At the DFT-LDA level, a neutral Be vacancy (14-fold site) in Be12Ti (I4/mmm) (52-atom cell, Be-rich) (remark: doubtful: it includes the strain energy of another functional's geometry) shows a formation energy E_f of 1.66 eV.
According to GGA-PBE, TiMn2B6 (#166) has a net magnetic moment μ of 0.41 μB/atom.
According to HSE03, ScAl3O6 (#8) has a calculated VBM–CBM gap of 5.98 eV.
According to GGA-PBE, Ni2Cu3(10-11) (#166) (6.5 Å film) has a mean NN distance of 2.452 Å, a film thickness (nucleus to nucleus) of 5.657 Å and a shortest interatomic distance of 2.394 Å.
At the r²SCAN level, a (100) thin film of FeCo2Ni2 (about 11 Å thick (on the ordered crystal's own axes), with Cu for the outermost Co) shows an E_vac − EF of 4.76 eV.
At the GGA-PBE level, RhPt (#123) shows a N(E) within ~0.4 eV of EF of 1.652 states/eV per atom.
According to rev-vdW-DF2, Hf2ZrTiCl16 (#1) has an E_form of -1.99 eV per atom.
At the GGA-PBEsol level, Cd2HgSeTe2(11-20) (#156) (6.8 Å film) shows a surface energy γ of 0.25 J/m^2.
According to GGA-PBE, α′-gallium sesquisulfide(010) (#9) (12.8 Å film) (remark: doubtful: it includes the strain energy of another functional's geometry) has a surface energy γ of 0.48 J/m^2.
At the GGA-PBE level, β-YDS(110) (#12) (5.4 Å film) shows an ionization energy of 6.10 eV.
At the GGA-PBE level, MoN (P63/mmc) shows a N(E) within ~0.4 eV of EF of 0.445 states/eV per atom.
According to GGA-PBE, the (100) surface of Ni2GeSi (P21) (14.0 Å film) has a surface energy γ of 0.55 J/m^2.
According to HSE06@PBE, a free-standing 2D crystal of InGaSe2 (#164) (4 layers) has a calculated minimum direct band gap of 1.332 eV.
At the rev-vdW-DF2 level, a free-standing 2D crystal of germanium(II) sulfide (GeS) (#160) (2 layers) shows a mean NN distance of 2.424 Å, a thickness excluding van der Waals radii of 6.004 Å and an average spacing between adjacent layers of 4.644 Å.
At the GGA-PBEsol level, ZrTi2N3(001) (#71) (9.2 Å film) shows a N(E) within ~0.2 eV of EF of 0.352 states/eV per atom.
At the r²SCAN level, a (100) slab of yttrium orthoniobate (YNbO4) (#4) (10.4 Å film) (remark: doubtful: it includes the strain energy of another functional's geometry) shows a surface energy γ of 1.07 J/m^2.
When GaSb (F-43m) is measured, the electron affinity is 4.06 eV (approximate value). At the GGA-PBEsol level, the (11-20) surface of wurtzite GaSb (P63mc) (6.5 Å film) shows an electron affinity (EA) of 4.49 eV.
At the r2SCAN+rVV10 level, In2PO5 (#2) shows a calculated VBM–CBM gap of 2.73 eV.
According to GGA-PBE, GaAl4P3As2 (#8) has a lattice parameter a of 6.854 Å, a unit cell dimension b of 19.78 Å and a cell parameter along the c axis of 3.958 Å.
At the GGA-PBEsol level, the neutral point defect V(Ge) (site 2 of 3) in SiGe3 (#187) (32-atom cell, Si-rich) (remark: doubtful) shows a formation energy E_f of 2.23 eV.
At the PBE+D3(BJ) level, GaAlO3 (#8) (remark: doubtful: it includes the strain energy of another functional's geometry) shows an E_form of -2.41 eV per atom.
At the GGA-PBEsol level, MnFe(101) (#123) (9.9 Å film) (remark: doubtful) shows a surface energy γ of 3.06 J/m^2.
Experimentally, FeOCl (Pmmn) has a formation enthalpy of -97.65 kcal/mol (298 K). According to r²SCAN, ferric oxychloride (FeOCl) (#59) (remark: not the ground state; doubtful: it includes the strain energy of another functional's geometry) has an E_form of -1.33 eV per atom.
In experiments on Se (P21/c), the volume is 28.47 Å³/atom (173 K, diffraction). At the rVV10 level, elemental selenium (Se) (#5) shows a volume per atom of 26.8 Å3/atom.
At the GGA-PBE level, Al substituting for Cd in Mg2CdPAs (P3m1) (1 in 6) shows a lattice parameter a of 4.245 Å, a cell parameter along the c axis of 6.784 Å, a mean dopant–neighbour distance over the 4 closest atoms of 2.486 Å and a volumetric strain based on volume per atom of -0.374 %.
At the PW91 level, YZrPt2(010) (#38) (3.5 Å film) shows a N(E) within ~0.2 eV of EF of 0.695 states/eV per atom.
At the DFT-LDA level, the point defect Bi(Pb) (next to 3 S and 3 Se) in Pb3S2Se (#12) (5.56% Bi) shows a calculated largest eigenvalue gap in the neighborhood of the Fermi level of 0.215 eV and a calculated ε(lowest unoccupied) − ε(highest occupied) of 0.000 eV.
According to GGA-PBE, CuCo2S4 (Fd-3m) has a N(E) within ~0.4 eV of EF of 0.483 states/eV per atom.
According to GGA-PBEsol, Fe substituting for Co (next to 9 Co and 3 Pd) in Co5Pd (R32) (1 in 20) has an energy of substitution of 0.04 eV.
According to GGA-PBE, Sr4Zr3SnO12 (#83) (remark: doubtful) has a mh* (harmonic average over directions) of 2.514 m_0.
At the HSE level, a free-standing 2D crystal of BiSbTe3 shows an ionization energy of 5.62 eV.
According to GGA-PBEsol, Ti2PdZn (#99) has a N(E) within ~0.2 eV of EF of 0.683 states/eV per atom and an average Fermi velocity of 3.040 10⁵ m/s.